1. scandium aluminum nitride (Sc3AlN4) (space group Pm-3m): LDA V/N 10.3 Å3/atom
2. NaKTeO3 (space group P3): MACE-MPA-0 (machine-learned potential) V/N 18.4 Å3/atom
3. Ag-Al compound Ag3Al (space group I4/mmm): PET-OMAD-S (machine-learned potential) V/N 16.2 Å3/atom
4. gallium aluminum antimonide (GaAlSb2) (space group R3m): PBEsol V/N 29.0 Å3/atom
5. GaIn2P2As (space group Imm2): PET-OMat-S (machine-learned potential) V/N 25.5 Å3/atom
6. cobalt zirconium silicide (Co2ZrSi2) (space group I4/mmm): PBEsol V/N 13.2 Å3/atom
7. tin platinum sulfide (SnPt2S6) (space group P-31m): PBE+D3(BJ) V/N 20.1 Å3/atom
8. As2Se3 (space group C2/m): PET-OMAD-S+D3(BJ) (machine-learned potential) V/N 21.3 Å3/atom [experimental value: volume 23.13 Å³/atom (diffraction)]
9. yttrium indium copper oxide (YIn2Cu3O6) (space group C2/m): SevenNet-0+D3(BJ) (machine-learned potential) V/N 14.4 Å3/atom
10. tin silicide (SnSi) (space group Pmma): PET-OMat-S (machine-learned potential) V/N 27.6 Å3/atom
11. Al4P2AsSb (space group R3m): PBE V/N 23.7 Å3/atom
12. In2CdSe2S2 (space group C2): r2SCAN V/N 27.8 Å3/atom